Simulation summary

- Th4OsBi3 (space group P2/c), (011) surface: r²SCAN+rVV10 work function φ 3.72 eV
- BaSi7P10 (space group P1): r2SCAN meta-GGA cell volume per atom 20.6 A^3/atom
- ScRuSi (space group Pnma): DFT (PBEsol) cell volume per atom 15.7 A^3/atom
- Sr2Ge (distrontium germanide) (space group Fm-3m), (331) facet: r2SCAN meta-GGA surface energy 0.57 J m-2
- NaGd4S5 (space group R-3m), temperature: 300: Boltzmann equation in r²SCAN mean relative spectral width of the phonon modes at 300 K from Boltzmann transport theory at the r²SCAN level 0.79 %, wave-like tunneling fraction of the lattice thermal conductivity at 300 K from the Boltzmann transport equation with r2SCAN 0.97 %
- Sr2Nb5O9 (space group P4/mmm): r2SCAN meta-GGA transport spin polarization (negative if minority spins dominate) 0.00 %, minimum directional plasma frequency 1.33 eV, maximum plasma frequency over all directions 3.66 eV, bulk resistivity times mean free path, ρ0λ 29.9 10⁻¹⁶ Ω m², ρλ figure of merit along the optimum axis 21.4 10⁻¹⁶ Ω m², ρ0λ along the worst transport axis 141.3 10⁻¹⁶ Ω m²
- Ti2Ge (space group P6_3/mmc): r2SCAN meta-GGA theoretical density 5.96 g/cm^3, energy relative to the most stable decomposition products 63 meV/atom, E_coh 5.02 eV per atom, density of states at the Fermi energy 0.08 per eV per atom
- NaZn2Al4 (space group Cmmm): r2SCAN meta-GGA hyperbolic bandwidth 0.00 eV, chroma C* 3, CIE 1976 lightness (L*) 89, a* (CIE 1976 L*a*b*) 0.00, CIE 1976 colour parameter b* -3, lowest plasma energy ħω_p over all polarisations 4.75 eV
- Ge3Te4 (space group R-3m), (0001) surface: r2SCAN meta-GGA work function φ 4.91 eV
- GdTa4O12 (space group Pm): HSE06 hybrid DFT computed band gap 1.50 eV
- ordered ZnTe0.5S0.5 (space group I-42d): HSE06 hybrid DFT computed minimum direct energy gap 2.57 eV
- ScNbPd2Sn2 (space group R3m): phonons at Γ and the response to a field (r²SCAN) total (electronic + ionic) dielectric constant passed to AMSET 25.2, effective polar-optical-phonon (POP) energy 28 meV
- Y2Te4O11 (space group C2/c): PBE0 computed band gap 5.46 eV
- Mn6Sn2CN (space group P4/mmm): r²SCAN, at 300 K with vibrations r2SCAN volume at 300 K including vibrational effects 14.09 A^3/atom
- Li3AuO3 (space group P4_2/mnm): r2SCAN meta-GGA ε∞ (r2SCAN) 4.04
- Mn5O8 (100) (space group C2/m): r2SCAN meta-GGA surface energy 0.84 J m-2
- CaNi6Si4 (space group P-6m2): r2SCAN meta-GGA net magnetization 0.00 μB/atom
- Ce2Co2Ge2C (space group C2/m): r2SCAN meta-GGA bulk modulus B 84 GPa
- GaS (space group R-3m): HSE06 hybrid DFT computed minimum direct energy gap 2.59 eV; vs observed: GaS (3-layer polytype, R-3m): band gap 2.55 eV (film, room-temperature photoluminescence)
- Ag2CdSiTe4 (space group I-42m): a fit to the RPA's screening (on r²SCAN's bands) inverse screening length μ 1.16 Å⁻¹
- Li2CoO2F (space group P-3m1): r²SCAN+U elastic shear modulus 90 GPa, elastic modulus (E) 220 GPa
- BiZr2O2 (space group I4/mmm): r²SCAN+rVV10 theoretical density 8.72 g/cm^3, energy relative to the most stable decomposition products 56 meV/atom, E_coh 6.47 eV per atom, density of states at the Fermi energy 0.30 per eV per atom
- SrAlGeH (space group P3m1): HSE06 hybrid DFT computed minimum direct energy gap 1.78 eV
- CaAsP2 (010) (space group P-1): r2SCAN meta-GGA work function φ 3.19 eV